Computed values

chalcopyrite CuAlS2 in I-42d (+1.5% biaxial strain in the (110) plane) was studied in HISS, where its cell volume per atom equals 19 A^3/atom. In experiments on unstrained CuAlS2 (I-42d), the volume is 18.57 Å³/atom (diffraction).